Within G0W0 with the Wannier-Mott model (from r2SCAN), Bi4 K5 La1 Te10 (C2/m, no. 12) (remark: with the binding by the Wannier-Mott model) is found to have a calculated optical energy gap from BSE on top of G0W0 of 2.21 eV.
O6 Si2 Ti1 (C2, no. 5) was studied in G0W0 with the Bethe-Salpeter equation (from r2SCAN), where its calculated optical energy gap from BSE on top of G0W0 equals 5.32 eV, its energy of the lowest-lying direct excitonic state at the G₀W₀+BSE level equals 5.40 eV and its calculated excitonic binding energy entering the optical bandgap equals 2.39 eV.
Within G0W0 with the Bethe-Salpeter equation (from r2SCAN), Dy4O5S (P-3m1) (remark: estimated for the indirect exciton, with the direct one at 4.70 eV; 4f levels left out) is found to have a calculated optical energy gap from BSE on top of G0W0 of 4.61 eV.
Cd1 Cs1 Se3 Y1 (Cmcm, no. 63) was studied in G0W0 with the Wannier-Mott model (from r2SCAN) (remark: with the binding by the Wannier-Mott model), where its calculated optical energy gap from BSE on top of G0W0 equals 3.62 eV. As measured, Cd1 Cs1 Se3 Y1 (Cmcm) has an optical gap of 2.54 eV (for light along the 11.1 Å axis, at an unstated temperature, by optical absorption, on a single crystal).
Within G0W0 with the Bethe-Salpeter equation (from r2SCAN), Al2Ge5O13 (C2/c) is found to have a calculated optical energy gap from BSE on top of G0W0 of 5.44 eV, an energy of the lowest-lying direct excitonic state at the G₀W₀+BSE level of 5.44 eV and a calculated excitonic binding energy entering the optical bandgap of 0.31 eV.
Within G0W0 with the Bethe-Salpeter equation (from r2SCAN), Hf3 O8 Ti1 (I-42m, no. 121) (remark: estimated for the indirect exciton, with the direct one at 4.94 eV) is found to have a calculated optical energy gap from BSE on top of G0W0 of 4.79 eV.
Within G0W0 with the Bethe-Salpeter equation (from r2SCAN), K2CdH4 (Pnma) is found to have a calculated optical energy gap from BSE on top of G0W0 of 5.52 eV, an energy of the lowest-lying direct excitonic state at the G₀W₀+BSE level of 5.55 eV and a calculated excitonic binding energy entering the optical bandgap of 0.83 eV.
Within G0W0 with the Bethe-Salpeter equation (from r2SCAN), Se2 Si1 (I-42d, no. 122) (remark: estimated for the indirect exciton, with the direct one at 3.96 eV) is found to have a calculated optical energy gap from BSE on top of G0W0 of 3.86 eV. Measurements on Se2 Si1 (phase not stated) find a band gap of 2.4 eV.